{"compound": "β-quartz silicon(IV) oxide", "system": "+3% (0001) biaxial strain", "method": "PBE0@PBE", "calculated lowest direct bandgap [eV]": 8.345, "measured": "unstrained SiO2 (P42/mnm): optical gap = 8.75 eV (single crystal, 290 K, optical absorption threshold)"}
{"compound": "In4AlN5", "space_group": "C2/m", "system": "-1% (001) biaxial strain", "method": "DFT-PBEsol", "m_e* [m_0]": 0.11}